DFT results

Q: What does rVV10 give for C4H12F4O2Se2Sn2 (P-1) (at 2 GPa) (remark: without LO-TO splitting)?
A: The top zone-centre optical mode is 3106 cm-1.

Q: What does HSE06 give for HfWZr2Si4 (Pmm2) (remark: without LO-TO splitting)?
A: The top zone-centre optical mode is 399 cm-1.

Task: estimate the PET-MAD-S 1.6 (machine-learned potential) result for Pb2Zn4SSe5 (Cm) (remark: without LO-TO splitting).
Answer: top zone-centre optical mode 305 cm-1

Task: estimate the PET-OMat-S (machine-learned potential) result for ScIrSi3 (I4mm) (remark: without LO-TO splitting).
Answer: top zone-centre optical mode 448 cm-1

Task: estimate the PBEsol result for InAs (P6_3mc) (on the lattice of InSb) (remark: without LO-TO splitting).
Answer: top zone-centre optical mode 159 cm-1
Experiment gives unstrained InAs (F-43m) a highest zone-centre phonon of 214.8 cm⁻¹.

Q: What does vdW-DF3-opt1 give for TaPd (Pm-3m) (remark: without LO-TO splitting)?
A: The top zone-centre optical mode is 89 cm-1.

Task: estimate the SevenNet-0 (machine-learned potential) result for CoPtAg2Al4 (P4mm) (remark: without LO-TO splitting).
Answer: top zone-centre optical mode 358 cm-1

Q: What does MACE-MPA-0 (machine-learned potential) give for TiZnIn (P63/mmc) (remark: without LO-TO splitting)?
A: The top zone-centre optical mode is 204 cm-1.

Task: estimate the PET-MAD-S 1.6 (machine-learned potential) result for Ir4Cd3Si (I4/mmm) (remark: without LO-TO splitting).
Answer: top zone-centre optical mode 259 cm-1

Task: estimate the MACE-MPA-0 (machine-learned potential) result for Mg4Nb2O9 (P3) (remark: without LO-TO splitting).
Answer: top zone-centre optical mode 814 cm-1

Q: What does MACE-MPA-0 (machine-learned potential) give for Zr2AgAuIn4 (Amm2) (remark: without LO-TO splitting)?
A: The top zone-centre optical mode is 175 cm-1.

Q: What does SevenNet-0 (machine-learned potential) give for MnCo4Pd (P2/m) (remark: without LO-TO splitting)?
A: The top zone-centre optical mode is 317 cm-1.